Calculated properties

| Formula | Space group | Case | Functional | Remark | Result | experiment |
|---|---|---|---|---|---|---|
| Ag3P11 | Cm | biaxially strained by -4.5% in the (001) plane | PBE0 | - | calculated bandgap 1.99 eV | - |
| FeCoNi14 | Amm2 | - | EAM (force field) | - | compression modulus 164 GPa | - |
| VCrNi12In2 | I4/mmm | - | r2SCAN | - | atomic volume 11.7 Å^3/atom | - |
| C28H20F4N6 | P2_1/m | 3 GPa | HISS | - | calculated E_g^dir 0.256 eV | C28H20F4N6 (P21/m) at ambient pressure: optical gap = 0.81 eV (optical charge-transfer band) |
| CaLaGaSn | Amm2 | - | PET-OMat-S (machine-learned potential) | without LO-TO splitting | maximum zone-center phonon frequency (no LO-TO splitting) 168 cm^-1 | - |
| MoSe3 | Imma | - | r2SCAN | - | mass per unit volume 6.023 g/cm3; average nearest-neighbour interatomic distance 2.491 Å; a 7.077 Å; cell parameter along the b axis 8.649 Å; unit-cell parameter c 5.998 Å; Se-site bond distance averaged over the first neighbor shell 2.492 Å | - |
| Ba2TcO4 | I4/mmm | - | MACE-MPA-0 (machine-learned potential) | - | G_Hill 42.12 GPa; aggregate Young's modulus Y (VRH) 109.0 GPa; elastic constant C11 137.8 GPa; elastic constant C12 61.11 GPa; elastic constant C13 57.49 GPa; elastic constant C33 168.2 GPa | - |
| PuRh3 | Pm-3m | biaxially strained by +1% in the (110) plane | r2SCAN | - | atomic volume 15.8 Å^3/atom | unstrained PuRh3 (Pm-3m): volume = 16.11 Å³/atom (diffraction) |
| PbHg2S3 | Cc | on the lattice of CdHg2S3 | r2SCAN | - | calculated bandgap 1.64 eV | - |
| Ta5Rh | Cmmm | under uniaxial strain of +2% in the [100] direction | r²SCAN+D3(BJ)-ATM | - | atomic volume 17.1 Å^3/atom | - |
| Pb5Sn2S7 | Immm | - | r2SCAN | - | heat of formation -0.59 eV atom⁻¹ | - |
| Cr2Pd3Pt5 | Pm | ferromagnetically ordered | HSE06 | doubtful: the cell isn't fully relaxed | calculated bandgap 0.00 eV | - |
| Ga7N2P5 | I-4m2 | - | WC | doubtful: it includes the strain energy of another functional's geometry | heat of formation -0.33 eV atom⁻¹ | - |
| rock-salt TlCl | Fm-3m | +1% biaxial strain in the (110) plane | PET-OMat-S (machine-learned potential) | - | atomic volume 35.1 Å^3/atom | unstrained TlCl (Pm-3m): volume = 29.68 Å³/atom (diffraction) |
| AuInGeSe4 | I-4 | - | WC | - | elastic constant C33 50.30 GPa; elastic constant C44 17.35 GPa; Voigt-Reuss-Hill Poisson ratio ν_VRH 0.323; isotropic aggregate V_P 3.043 km s⁻¹; polycrystalline transverse sound velocity 1.556 km s⁻¹; Debye characteristic temperature from elastic data 176.0 K | - |
| Ti2Nb3Ni5 | P4/mmm | - | rVV10 | doubtful: it includes the strain energy of another functional's geometry | heat of formation -0.23 eV atom⁻¹ | - |
| La2Mn2CSi2 | C2/m | - | PET-OMat-S (machine-learned potential) | - | lowest Γ-point phonon frequency excluding acoustic modes (imaginary reported as negative) 90.61 cm^-1 | - |
| ZrScGa4 | P6/mmm | - | LDA | - | heat of formation -0.60 eV atom⁻¹ | - |
| WNiCoCu | F-43m | using the WRhCoCu cell parameters | r2SCAN | - | calculated bandgap 0.00 eV | - |
| Ni3Cu2 | R-3m | - | PBEsol | - | net magnetic moment μ 0.29 μB per atom | - |
| MoAgCl6 | R-3 | under uniaxial strain of +1% in the [1-100] direction | r2SCAN | - | atomic volume 23.9 Å^3/atom | - |
| VTaS4 | P2/c | - | HISS | doubtful: the cells may be in different spin or electronic states, so their differences needn't come from the stated change | average DOS within approximately ±0.4 eV of the Fermi level 0.227 states/eV per atom | - |
| CsCd4Bi3 | P4/mmm | - | TASK | - | calculated bandgap 0.00 eV | - |
| IrAuS4 | P2/m | - | r2SCAN | - | calculated E_g^dir 0.974 eV | - |